Y6ScInN8 (R-3m) / GGA-PBEsol / calculated bandgap energy 0.32 eV
WMoS3Te (P3m1), +1.6% biaxial strain in the (0001) plane, other dimensions held / optB88-vdW / calculated smallest valence-to-conduction band gap at the same k-point 1.165 eV
In4Al2P3N3 (Cm, #8) / GGA-PBEsol (remark: without LO-TO splitting) / highest-frequency Γ mode without LO–TO splitting 519 cm^-1
rutile HfO2 / GGA-PBEsol / mean atomic volume 12.3 Å^3/atom [experiment: HfO2 (P21/c): volume 11.53 Å³/atom (diffraction)]
CdSn3O4, isolated sheet / HSE06@PBE / calculated smallest valence-to-conduction band gap at the same k-point 2.269 eV
Mg2AuIn (Pmm2) / GGA-PBE / min. optical phonon freq. at Γ (imag. as negative) 42.79 cm^-1
Ba2SrTi3O9 (Cmmm, #65), -1.2% uniaxial strain along [100] / GGA-PBE / energy difference ΔE with respect to the unstrained lattice 1.651 meV per atom / uniaxial stress (tension positive) -3.351 GPa
BaSrZr2O6 (P4/mmm, #123), -4.5% biaxial strain in the (001) plane, other dimensions held / LDA (remark: doubtful) / hole eff. mass (directional harmonic avg.) 0.587 m₀